1. Ga4PN3 (P3m1): DFT-r2SCAN (remark: doubtful: it includes the strain energy of another functional's geometry) alloy formation enthalpy from the P63mc parent compounds GaN and GaP 212.6 meV atom⁻¹
2. orthorhombic Na₂CrO₄ (sodium chromate) (Cmcm), substitutional nitrogen on the oxygen site (3-fold site), 12.5% N: DFT-r2SCAN (remark: doubtful) change in cell volume per atom 1.435 %
3. orthorhombic SSe₃W₂ (Pmn2₁), neutral selenium vacancy (site 2 of 3), 24-atom cell, from the pure elements: rev-vdW-DF2 E_f 2.89 eV
4. orthorhombic CdSSeZn (Pmm2), substitutional phosphorus on the sulfur site, 1 in 8: DFT-PBEsol (remark: doubtful) substitutional energy 2.16 eV
5. rhombohedral CoAl (cobalt aluminide) (R3̄m), (101̄0) facet, 6.2 Å film: DFT-PBE DOS near EF (about ±0.2 eV) 0.959 states/eV per atom, spin polarization ratio near the Fermi energy -32.13 %, largest local magnetic moment (spin contribution) 1.044 μB
6. hexagonal iron germanide (101̄0) (P6/mmm), 11.3 Å film: DFT-PBEsol surface formation energy 1.66 J m⁻²
7. Ta2WSi6 (C222), (001) surface, 6.5 Å film: AM05 workfunction 3.92 eV
8. GaSb (gallium antimonide), (10-10) film, about 11 Å thick, with P for the outermost Sb: PBEsol+D3(BJ) electron affinity 4.48 eV
9. cubic barium yttrium tantalate (110), 9.0 Å film: DFT-r2SCAN electron affinity 2.78 eV
10. orthorhombic Al₅Cu (Cmmm): PET-MAD-S 1.6 (machine-learned potential) minimum optical phonon frequency ω_min at the Γ point (imaginary modes negative) 97.18 cm⁻¹
11. rhombohedral BInP₂ (R3m): DFT-PBEsol cell parameter a 3.628 angstrom, cell length c 18.80 angstrom
12. orthorhombic CoNi₃Si₈ (Cmmm): WC DOS near EF (about ±0.4 eV) 0.204 states/eV per atom
13. trigonal MoNbS₂Se₂ (P3m1), neutral niobium on the molybdenum site, 24-atom cell, from the pure elements: PBEsol+D3(BJ)-ATM+SOC (remark: doubtful: it includes the strain energy of another functional's geometry) E_f -0.65 eV
14. orthorhombic PtSn₄ (110) (Ccce), 8.5 Å film: DFT-PBEsol workfunction 4.22 eV [experiment: PtSn4 (orthorhombic PtSn4, Ccce): work function = 4.7 eV (film, (010) face, photoemission secondary electron cut-off)]
15. monoclinic PbSeO₃ (lead selenite) (P2₁/m): vdW-DF2 E_f -1.03 eV per atom [experiment: formation enthalpy = -537.6 kJ/mol (monoclinic, 298 K)]
16. orthorhombic GeNiPdSi (010) (Pmn2₁), 10.9 Å film: DFT-r2SCAN workfunction 4.70 eV
17. hexagonal C₂SiTi (P6₃mc), neutral silicon on the carbon site (next to 3 Si and 1 Ti), 32-atom cell: DFT-PBE average outward relaxation of the first-neighbor shell around the defect 0.282 angstrom, largest host-atom relaxation distance 0.723 angstrom
18. hexagonal CaEu (112̄0) (P6̄m2), 5.8 Å film: MACE-MPA-0 (machine-learned potential) surface formation energy 0.41 J m⁻²
19. HfO2, (001) film, about 8 Å thick, with W for the outermost Hf: RPBE calculated Eg (direct) 0.507 eV
20. monoclinic MoSe₄W (C2/m): r2SCANh calculated largest energy gap near the Fermi level 1.543 eV, calculated highest occupied to lowest unoccupied eigenvalue gap 1.543 eV [experiment: Mo0.5W0.5Se2 (monolayer, P63/mmc): optical gap = 1.57 eV (monolayer, 300 K, photoluminescence)]
21. rhombohedral B₂TaZr (R3̄m), neutral zirconium on the tantalum site, 28-atom cell: DFT-PBE DOS near EF (about ±0.4 eV) 0.370 states/eV per atom
22. CaCo2As2 (I4/mmm), (101) surface, 3.7 Å film: DFT-PBE net magnetization 0.03 μB per atom
23. BaEuO2 (P4/mmm): DFT-PBE cell volume per atom 19.1 Å^3/atom
24. cubic perovskite strontium titanate: rigid-ion Morse (force field) isotropic shear modulus μ (Hill approximation) 96.33 GPa, E_Hill 242.9 GPa, elastic stiffness c11 255.2 GPa, elastic stiffness c12 125.9 GPa, elastic stiffness c44 125.9 GPa [experiment: shear modulus = 117 GPa (perovskite, isotropic aggregate value), Young's modulus = 267 GPa, C11 = 322 GPa (cubic perovskite, resonant ultrasound spectroscopy), C12 = 105 GPa (cubic), C44 = 125 GPa (cubic perovskite, resonant ultrasound spectroscopy)]
25. monoclinic AsIn₄PSb₂ (Pm): DFT-PBE calculated highest occupied to lowest unoccupied eigenvalue gap 0.000 eV
26. trigonal CdPbSeTe (112̄0) (P3m1), 11.6 Å film: optB88-vdW VBM depth below vacuum 5.04 eV
27. InAlO3 (P63/mmc), Mg substituting for Al, 1 in 6: r2SCAN+D3(BJ) substitutional energy 3.07 eV
28. orthorhombic GePdPtSi (010) (Pmc2₁), 12.2 Å film: MS2 calculated band-gap energy 0.00 eV
29. rock-salt SrS (Fm-3m), (110) surface, 4.2 Å film: revPBE+D3(BJ) electron affinity 1.68 eV
30. monoclinic Al₆As₄PSb (Cm): DFT-PBE theoretical density 3.531 g/cm3, average nearest-neighbour interatomic distance 2.461 angstrom, cell parameter a 7.070 angstrom, b 12.25 angstrom, cell length c 7.068 angstrom, conventional-cell β 109.4 deg
31. PtNiSi2 (P4mm): DFT (LDA) DOS near EF (about ±0.2 eV) 0.251 states/eV per atom, mean carrier speed at the Fermi energy 5.777 10⁵ m/s
32. monoclinic FeLi₂MnO₈V₂ (C2/m), neutral oxygen vacancy (next to 1 Li, 1 Mn and 1 V), 42-atom cell: DFT-r2SCAN calculated largest energy gap near the Fermi level 0.506 eV, calculated highest occupied to lowest unoccupied eigenvalue gap 0.506 eV